First-principles data

Task: estimate the r²SCAN result for RbCu3Te3 in No. 176 (remark: the magnetic order is undecided).
Answer: net magnetic moment 0.13 μB per atom

Q: What does r²SCAN give for Lu3ScSb2 in P-4m2?
A: The phonon-limited resistivity at 300 K along the best direction in r2SCAN is 31.74 μΩ cm, the ratio of the highest to the lowest resistivity by direction in r2SCAN is 4.61, the phonon-limited resistivity at 77 K by Ziman's formula in r2SCAN is 7.96 μΩ cm, the rise of the phonon-limited resistivity with temperature at 300 K in r2SCAN is 0.352 % per K, the Drude lifetime of the electrons at 300 K in r2SCAN is 11.4 fs and the plasma energy in r2SCAN is 3.17 eV.

Task: estimate the r²SCAN+rVV10 result for Cu4TeS3 in No. 215.
Answer: volume 18.6 Å³ per atom

Q: What does PBEsol give for calcium carbodiimide (CaCN2) in No. 166?
A: The volume is 14.3 Å³ per atom.
Experiment gives CaCN2 (R-3m) a volume of 14.54 Å³/atom (diffraction).

Task: estimate the r²SCAN result for BaB2S4 in I422 (temperature: 300).
Answer: lattice thermal conductivity in its best direction at 300 K by the Boltzmann equation in r2SCAN 20.48 W/(m K), mean lattice thermal conductivity with one isotope of each element at 300 K by the Boltzmann equation in r2SCAN 9.18 W/(m K), share of the heat-carrying phonons' scattering that is by four-phonon collisions at 300 K by the Boltzmann equation in r2SCAN 7 % and free path beyond which half of the heat is carried at 300 K by the Boltzmann equation in r2SCAN 20.8 nm

Q: What does r²SCAN give for Y2Ti3O9 in No. 33?
A: The formation energy is -3.56 eV per atom.

Task: estimate the vdW-DF3-opt2 result for TlInS in No. 157.
Answer: density 7.06 g/cm³, energy above competing phases 28 meV/atom and states at Fermi level 0.05 per eV per atom

Q: What does r²SCAN, from the Fermi surface give for YIrGe2 in No. 71?
A: The mean plasma frequency is 3.24 eV.

Task: estimate the PBE0 result for RbF3 in No. 166.
Answer: calculated least direct gap 5.32 eV and density 3.37 g/cm³

Task: estimate the r²SCAN+rVV10 result for MgIn2Se2S2 in No. 166.
Answer: calculated least direct gap 1.61 eV

Task: estimate the r²SCAN result for ZrNb2 in No. 139.
Answer: volume 19.7 Å³ per atom

Task: estimate the HSE06 result for Y2Zr3O9 in P-1.
Answer: calculated band gap 5.44 eV

Q: What does r²SCAN+rVV10 give for Ag3IrNb2S6 in R-3m?
A: The mean electron effective mass is 0.52 electron masses.

Task: estimate the HSE06 result for LiGe2BrCl2 in P-3m1.
Answer: calculated band gap 1.10 eV

Q: What does HSE06 give for platinum(IV) selenide (PtSe2) in No. 166?
A: The calculated band gap is 1.21 eV.
As measured, PtSe2 (1T, P-3m1) has a band gap of 0.62 eV (film, bilayer, scanning tunneling spectroscopy).

Task: estimate the PBEsol result for AcAlSi2 in No. 164.
Answer: resistivity at 300 K of a square wire 8 nm wide 33.4 μΩ cm